Simulation summary

At the PBEsol level, tetragonal TaNbRu<sub>2</sub> (space group P4/mmm, no. 123) shows a volume of 16 Å³ per atom.
At the PBEsol level, zircon-type ThSiO<sub>4</sub>(110) surface (film 7.6 angstroms in thickness) shows an electron affinity of 2.9 eV.
According to LDA, a 2D form of 2H-TaS<sub>2</sub> (number of layers: 2) has a work function of 6.2 eV. As measured, TaS2 (P63/mmc) has a work function of 5.6 eV.
At the PBE+D3(BJ) level, Al incorporated on the Sn sublattice (AlSn) in cubic SnS<sub>2</sub> (space group Fd-3m, no. 227) (25% Al doping) shows a calculated widest gap near the Fermi level of 0.776 eV and a calculated gap between filled and empty levels of 0.000 eV. Experiment gives SnS2 (P-3m1) a band gap of 2.28 eV (single crystal, p-type, halogen-free vapor transport, 5% excess sulfur).
According to r²SCAN, orthorhombic GaAl<sub>4</sub>Sb<sub>5</sub> (space group Imm2, no. 44) has a calculated smallest direct gap of 1.492 eV. As measured, Al0.8Ga0.2Sb (alloy, F-43m) has a band gap of 1.49 eV (300 K, cast ingot, p-type 8.6e17 to 2.8e18 cm-3, optical).
According to revTPSS, hexagonal BaNbO<sub>3</sub> (space group P6<sub>3</sub>/mmc, no. 194) (remark: doubtful: it includes the strain energy of another functional's geometry) has a formation energy of -2.7 eV per atom.
At the PBEsol level, orthorhombic Zr<sub>4</sub>CN(010) surface (space group Cmmm, no. 65) (film 7.7 angstroms in thickness) shows a mean distance to the nearest neighbour of 2.235 Å, a distance between the film's outermost nuclei of 6.715 Å and a shortest distance between two atoms of 2.193 Å.
According to PBE, a neutral interstitial Cu atom (Cu<sub>i</sub>) in trigonal SnGe<sub>4</sub>Si (space group P3m1, no. 156) (54 atoms per supercell) has a largest shift of a host atom of 0.082 Å.
At the r²SCAN+D3(BJ)-ATM level, F incorporated on the O sublattice (FO) (site 3 of 3) in orthorhombic GeSi<sub>3</sub>O<sub>8</sub> (space group Cmmm, no. 65) (sublattice concentration 1/32) shows a substitution energy of 3.4 eV.
According to PET-OMAD-S (machine-learned potential), the (110) surface of AgTaS3 (space group Cmcm) (13.0 Å film) has a surface energy of 0.9 J/m².
At the PBEsol level, a neutral Ge vacancy in GeSi7 (space group P-43m) (32-atom cell) shows a mean outward shift of the defect site's first shell of neighbours of -0.203 Å and a largest shift of a host atom of 0.203 Å.
According to RPBE+D3, Na3AlGeSe (space group Ima2) (remark: doubtful: it includes the strain energy of another functional's geometry) has a formation energy of -0.5 eV per atom.
At the PBEsol level, NiAs-type CrTe(11-20) surface (space group P6<sub>3</sub>/mmc, no. 194) (film 8.1 angstroms in thickness) shows a surface energy of 0.7 J/m².
According to PBEsol, W incorporated on the vanadium sublattice (W<sub>V</sub>) in tetragonal ZrVF<sub>6</sub> (space group I4/mmm, no. 139) (sublattice concentration 1/4) has a net spin moment of the cell of 1 μB and a largest spin moment on one atom of 2.087 μB.
According to PBEsol, defect stannite ZnIn<sub>2</sub>Se<sub>4</sub>(101) surface (film 5.1 angstroms in thickness) has an electron affinity of 4.8 eV.
At the LDA level, a 2D form of rhombohedral Bi<sub>2</sub>Se<sub>3</sub> (number of layers: 2) shows a calculated band gap of 0.4 eV. Experiment gives Bi2Se3 (tetradymite-type, 6 quintuple layers, R-3m) an optical gap of 0.5 eV (few layers, film, 6 layers, optical absorption).